First-principles data

PBE run on tetragonal SiS2 (I-42d) finished: cell length a = 5.641 Å, lattice constant c = 8.727 Å, ρ = 2.205 g/cc, nearest-neighbor distance averaged over all atoms = 2.157 Å, shortest interatomic distance = 2.157 Å; vs expt.: a = 5.42, c = 8.718 Å (diffraction); SiS2 (Ibam): density = 2.02 g/cm³ (298 K)
LDA run on CuInPI (R3m), (11-20) surface, 14.5 Å film finished: electron affinity (EA) = 4.29 eV
PBEsol run on Y3Sc3InN7 (R3m), Pb substituting for Sc (site 2 of 3), 1 in 9 finished: cell length a = 3.332 Å, lattice constant c = 56.20 Å, avg. dopant–NN distance (6 neighbors) = 2.446 Å, relative variation of the volume per atom = 1.575 %
HSE06@PBE run on 1T-HfS2, 2D form, 4 ML finished: calculated band-gap energy = 1.98 eV; vs expt.: bulk HfS2 (P-3m1): band gap = 1.96 eV
PBE run on WTaCuAl5 (P4/mmm) finished: cell length a = 3.798 Å, lattice constant c = 8.464 Å
r²SCAN+rVV10 run on ReRu3 (P63/mmc), Cd_Re, 1 in every 6 substituted finished: N(E) within ~0.4 eV of EF = 0.843 states/eV per atom
PBEsol run on beta-NaFeO2-type MgSiN2, (100) surface, d_slab = 7.9 Å finished: electron affinity (EA) = 2.65 eV
PBEsol run on ordered Zr0.5Ti0.5Si2 (Amm2), v_Ti^0, 30 atoms per supercell finished: average outward relaxation of the first-neighbor shell around the defect = -0.091 Å, maximum host-atom displacement Δr_max = 0.155 Å
LDA run on Ni2B (I4/mcm) finished: V/N = 8.2 Å3/atom; vs expt.: volume = 8.82 Å³/atom (diffraction)
HSEsol run on rutile-type SiO2, (100) surface, d_slab = 10.5 Å finished: E_vac − E_VBM = 10.04 eV; vs expt.: SiO2 (amorphous): ionisation energy = 9.4 eV
PBE+D3(BJ) run on Ga2SeS (R3m), sheet, 2 layers (remark: doubtful) finished: E_vac − E_VBM = 5.97 eV
PBEsol run on ordered Sn0.25Ge0.75 (R3m), H_i^0, 28 atoms per supercell finished: N(E) within ~0.4 eV of EF = 0.154 states/eV per atom
r²SCAN+rVV10 run on W2CrMoO12 (Cm) finished: V/N = 12.0 Å3/atom
LDA run on Ca2Pt3O8 (R-3m) finished: GH = 44.93 GPa, Young's modulus (Voigt–Reuss–Hill average) = 121.9 GPa, stiffness matrix element C11 = 256.2 GPa, stiffness matrix element C12 = 129.3 GPa, stiffness matrix element C13 = 94.28 GPa, stiffness matrix element C33 = 166.8 GPa
PBE+D3(BJ) run on PtO2 (P63mc), 2D form, 5 ML (remark: doubtful) finished: E_vac − E_VBM = 6.82 eV
LDA run on Fe2B (I4/mcm), (101) surface, d_slab = 4.7 Å finished: N(E) within ~0.2 eV of EF = 0.981 states/eV per atom, spin polarization near the Fermi level = -34.40 %, largest single-site spin moment (m_max) = 2.233 μ_B
r²SCAN+rVV10 run on CoRu (P4/mmm), (110) surface, d_slab = 7.2 Å (remark: doubtful) finished: largest single-site spin moment (m_max) = 1.862 μ_B
PBEsol run on rock-salt ZrN (Fm-3m), (110) surface, d_slab = 8.1 Å finished: N(E) within ~0.2 eV of EF = 0.492 states/eV per atom
r²SCAN+rVV10 run on Cr2In (I4/mmm), (110) surface, d_slab = 8.5 Å finished: electron work function = 4.80 eV
PBE+D3(BJ) run on WMoSe4 (P-1), Sb substituting for Mo, 1 in 4 finished: substitution energy E_sub = 4.73 eV
Stillinger-Weber (force field) run on Cd2Zn8Te3S3Se4 (Pm) finished: transverse acoustic velocity vT in polycrystalline form = 2.465 km s⁻¹, Debye characteristic temperature from elastic data = 282.4 K
PBE run on AlCu (P-6m2), Ge_Al, 1 in every 18 substituted finished: N(E) within ~0.4 eV of EF = 0.258 states/eV per atom
HSE06 run on ordered AlP0.5As0.5 (R3m), (11-20) surface, d_slab = 5.9 Å finished: calculated band-gap energy = 0.94 eV
PET-OMat-S (machine-learned potential) run on AgCu2Al3 (C2) (remark: without LO-TO splitting) finished: highest optical phonon frequency at Γ = 339 1/cm